Computed values

MoInOF2 in No. 123; SevenNet-l3i5 (machine-learned potential) (remark: without LO-TO splitting); highest optical phonon frequency at Γ 435 cm⁻¹
Co2PtPd in No. 47; PET-OMat-S (machine-learned potential) (remark: without LO-TO splitting); highest optical phonon frequency at Γ 213 cm⁻¹
Ga2AlPS3 in No. 8; DFT (PBEsol) (remark: without LO-TO splitting); highest optical phonon frequency at Γ 499 cm⁻¹
CrPt9Cu2 in No. 123; MACE-MPA-0 (machine-learned potential) (remark: without LO-TO splitting); highest optical phonon frequency at Γ 203 cm⁻¹
SrY2S3 in No. 71; PET-OMat-S (machine-learned potential) (remark: without LO-TO splitting); highest optical phonon frequency at Γ 296 cm⁻¹
Co3Ni2Cu2 in No. 12; MACE-MPA-0 (machine-learned potential) (remark: without LO-TO splitting); highest optical phonon frequency at Γ 254 cm⁻¹
VAg8 in I4/mmm; PET-OMat-S (machine-learned potential) (remark: without LO-TO splitting); highest optical phonon frequency at Γ 172 cm⁻¹
KF2H in No. 166; DFT (PBEsol) (remark: without LO-TO splitting); highest optical phonon frequency at Γ 1652 cm⁻¹; vs experiment: KF2H (I4/mcm): highest zone-centre phonon 1450 cm⁻¹ (infrared absorption between 90 and 293 K)